Task: estimate the v2-sregTM result for HfSe in P63/mmc, hexagonal (constrained to the TiSe lattice).
Answer: calculated E_gap 0.00 eV

Q: What does SevenNet-l3i5 (machine-learned potential) give for potassium monoxide (K2O) in P42/mnm, tetragonal?
A: The atomic volume is 26.9 A^3/atom.
Experimentally, K2O (Fm-3m) has a volume of 22.22 Å³/atom (diffraction).

Q: What does vdW-DF2 give for rocksalt strontia in Fm-3m, cubic?
A: The elastic constant C44 is 56.91 GPa, the VRH Poisson's ratio is 0.218, the isotropic aggregate VP is 5.893 km s⁻¹, the aggregate shear-wave velocity VS is 3.538 km s⁻¹ and the Debye temperature (elastic) is 441.6 K.
In experiments on SrO (Fm-3m), the C44 is 59 GPa (rock salt, single crystal), the Poisson's ratio is 0.21 (cubic, polycrystal, 293 K), the longitudinal speed of sound is 5.674 km/s (300 K, Hill average of single-crystal elastic constants), the transverse speed of sound is 3.435 km/s (rock salt, single crystal, 298 K, Hill average from single-crystal constants, ultrasonic pulse) and the Debye temperature is 437.8 K (rock salt, 298 K, from elastic constants, Hill average of single-crystal elastic constants, ultrasonic pulse).

Q: What does rev-vdW-DF2 give for B2F3I3 in P-6, hexagonal (1 GPa)?
A: The atomic volume is 25.8 A^3/atom.

Q: What does HSE06+BSE give for Si6H12N3OP in R3m?
A: The lowest direct exciton binding energy is 1.567 eV.

Q: What does mBEEF give for ScBiGa2O6 in P-3?
A: The me* is 0.99 mₑ.

Task: estimate the r2SCAN result for Pb2Cd3SeTe4 in I4mm (at 1.5 GPa).
Answer: atomic volume 29.1 A^3/atom

Task: estimate the LDA result for As2O2Te in I4/mmm.
Answer: density of states within about 0.2 eV of the Fermi energy 0.134 states/eV per atom

Task: estimate the r2SCAN+rVV10 result for PbSrPBr in R3m, rhombohedral (+1% strain applied along the [1-100] axis).
Answer: calculated smallest valence-to-conduction band gap at the same k-point 1.683 eV

Task: estimate the OFR2 result for TiFe4In in F-43m, cubic (remark: doubtful: it includes the strain energy of another functional's geometry).
Answer: E_f -0.16 eV atom⁻¹

Q: What does SCAN give for ordered Ba0.5Ca0.5Al2O4 in Pm, monoclinic ((100) plane strained biaxially by -2.25%)?
A: The atomic volume is 10.9 A^3/atom.

Task: estimate the PET-MAD-S 1.6 (machine-learned potential) result for CuGa2PSe2 in I-4m2, tetragonal.
Answer: atomic volume 21.3 A^3/atom

Q: What does r2SCAN give for TaAg3 in I4/mmm, tetragonal (constrained to the TaPd3 lattice)?
A: The average nearest-neighbor distance ⟨dNN⟩ is 2.754 Å and the Ag-site bond length averaged over the 12 nearest neighbours is 2.780 Å.

Task: estimate the r2SCAN result for Au3Pd in I4/mmm, tetragonal (constrained to the Au3Cu lattice).
Answer: calculated E_gap 0.00 eV

Task: estimate the r2SCAN result for Au6NiBi in P4/mmm, tetragonal.
Answer: bulk modulus B0 126 GPa

Task: estimate the r2SCAN result for Cu2InGa4 in C2/m.
Answer: minimum distance from Ga to its nearest neighbors 2.481 Å and first-shell Ga bond distance (max.) 3.106 Å

Task: estimate the r2SCAN+D3(BJ)-ATM result for SrAgSn in P-6m2, hexagonal.
Answer: density of states within about 0.2 eV of the Fermi energy 0.237 states/eV per atom

Task: estimate the r2SCAN result for TiAlO3 in R-3 (+1% biaxial strain in the (0001) plane).
Answer: calculated E_gap 0.00 eV

Q: What does PBEsol+DMFT give for VSeS in R-3m?
A: The maximum dynamically screened moment of a d shell in the paramagnetic state is 0.476 Bohr magnetons, the maximum instantaneous local moment of a d shell is 1.901 Bohr magnetons and the quasiparticle mass renormalization is 1.454.

Q: What does PBEsol give for Nb4P5 in I4/m, tetragonal ((001) plane strained biaxially by -1%)?
A: The density of states within about 0.2 eV of the Fermi energy is 0.562 states/eV per atom, the E_strained − E_unstrained is 4.357 meV atom⁻¹ and the ⟨σ∥⟩ (tension positive) is -3.796 GPa.

Q: What does r2SCAN give for H-type lanthanum pyrosilicate in P-1, triclinic (+1.5% strain applied along the [010] axis)?
A: The static relative permittivity is 14.3.

Q: What does r2SCAN+D3(BJ) give for ordered Hf0.5Ti0.5SSe in P-3m1, trigonal ((0001) plane strained biaxially by -1%)?
A: The density of states within about 0.2 eV of the Fermi energy is 0.204 states/eV per atom, the E_strained − E_unstrained is 2.380 meV atom⁻¹ and the ⟨σ∥⟩ (tension positive) is -1.626 GPa.

Q: What does LAK give for Hf2TiWC4 in C2/m, monoclinic?
A: The density of states within about 0.2 eV of the Fermi energy is 0.287 states/eV per atom.

Q: What does PET-OMat-S (machine-learned potential) give for MgMnPd6 in I4mm, tetragonal?
A: The bulk modulus B0 is 130 GPa.